First-principles data

We ran r2SCAN+D3(BJ) on Pt4Zr3Sb4 (I-42m, no. 121) and found that its static dielectric constant is 18.2.
We ran DFT-PBEsol on SrCsSb (P63/mmc, no. 194) (remark: doubtful) and found that its static dielectric constant is 22.2.
We ran DFT-PBEsol on SnMg2SiN4 (I-4, no. 82) ((001) biaxial strain, ε = -4.5%) and found that its static dielectric constant is 9.1.
When MgGeN2 (Cm, no. 8) is calculated with DFT-PBEsol, the static dielectric constant is 9.6.
When α-Y2Si2O7 (P-1, no. 2) (uniaxially strained by -0.5% along [001]) is calculated with DFT-PBEsol, the static dielectric constant is 13.6.
When Al8Sb7As (Fmm2) is calculated with DFT-PBEsol (remark: doubtful), the static dielectric constant is 13.2.
We ran DFT-PBEsol on LiRbSe (P4/nmm, no. 129) (uniaxially strained by +2.4% along [100]) and found that its static dielectric constant is 8.7.
When ZnSe (P63mc) (-1.6% uniaxial strain along [11-20]) is calculated with DFT-PBEsol (remark: doubtful), the static dielectric constant is 10.2. When unstrained ZnSe (cubic, F-43m) is measured, the static permittivity is 9.1 (300 K).
When ZnMgTe2O8 (P2, no. 3) is calculated with DFT-PBEsol, the static dielectric constant is 12.2.
We ran DFT-PBEsol on Al5PAs3Sb (C222, no. 21) (C2 site ordering, fraction of unlike pairs = 40%) (remark: doubtful) and found that its static dielectric constant is 11.9.
We ran DFT-PBEsol on 2H-GaCuO2 (P63/mmc, no. 194) (uniaxially strained by +1% along [0001]) and found that its static dielectric constant is 10.6.
We ran DFT-PBEsol on Al2Mg3P4 (C2/c, no. 15) and found that its static dielectric constant is 19.8.
We ran DFT-r2SCAN on Ti2N2S (Cmc21, no. 36) (uniaxially strained by +2% along [001]) and found that its static dielectric constant is 13.9.
When Ba2AgSbO6 (I4/m) is calculated with DFT-PBEsol (remark: doubtful), the static dielectric constant is 20.1.
When vacancy-ordered double perovskite Rb2PtCl6 (Fm-3m) is calculated with r2SCAN+D3(BJ)-ATM, the static dielectric constant is 5.4.
When HfAg2Cs2Se4 (C222, no. 21) is calculated with DFT-PBEsol, the static dielectric constant is 8.8.
We ran DFT-PBEsol on GeSiO4 (P-421m) and found that its static dielectric constant is 12.4.
We ran DFT-PBEsol on zinc-blende AlP (F-43m, no. 216) and found that its static dielectric constant is 10.5. Experimentally, it has a static permittivity of 9.8 (zincblende).
When ordered Hf0.75Zr0.25O2 (Amm2, no. 38) is calculated with DFT-r2SCAN (remark: doubtful: two programs disagree under PBEsol), the static dielectric constant is 91.1.
We ran DFT-PBEsol on TiSiO4 (Cmmm, no. 65) (remark: doubtful) and found that its static dielectric constant is 126.5. Experiment gives Ti0.5Si0.5O2 (alloy) a static permittivity of 23 (sol-gel film calcined at 600 C, 0.5 kHz to 13 MHz, approximate).
When PdTl2F3Br (Amm2, no. 38) is calculated with DFT-PBEsol (remark: doubtful), the static dielectric constant is 17.0.
When C12H4F4Cl2Se2 (P-1) is calculated with r2SCAN+D3(BJ)-ATM, the static dielectric constant is 3.5.
We ran DFT-PBEsol on Mg3BeSeTe3 (Amm2, no. 38) and found that its static dielectric constant is 8.2.
When ZnInPSe (R3m) is calculated with N12 (remark: doubtful), the static dielectric constant is 11.7.
When ULi6O6 (R-3m, no. 166) is calculated with DFT-r2SCAN, the static dielectric constant is 6.6.
We ran DFT-PBEsol on trirutile Ta2ZnO6 and found that its static dielectric constant is 37.0. When Ta2ZnO6 (Pbcn) is measured, the static permittivity is 38 (ceramic, 298 K).
When BiSbO4 (Cmc21, no. 36) is calculated with DFT-PBEsol, the static dielectric constant is 48.1. Experimentally, BiSbO4 (C2/c) has a static permittivity of 20.1 (powder, dielectric measurement at 1 MHz).
We ran DFT-PBEsol on rhombohedral perovskite NbKO3 ((10-10) biaxial strain, ε = -1%) and found that its static dielectric constant is 67.5. Experiment gives unstrained NbKO3 (Amm2) a static permittivity of 1000 (component relevant to r42).
We ran DFT-PBEsol on PbSrSSe (R3m, no. 160) and found that its static dielectric constant is 26.1.
When ULi4O5 (I4/m, no. 87) ((001) biaxial strain, ε = +1.5%) is calculated with N12, the static dielectric constant is 17.0.
We ran DFT-PBEsol on Ti2BiNaO6 (C2/c, no. 15) and found that its static dielectric constant is 14.4. Measurements on Bi0.5Na0.5TiO3 (alloy, perovskite, rhombohedral, R3c) find a static permittivity of 705 (ceramic, 298 K, at 100 kHz, 95% dense, LCR meter).
When KSbF6 (Fm-3m, no. 225) (uniaxially strained by +1.5% along [001]) is calculated with DFT-PBEsol, the static dielectric constant is 3.2.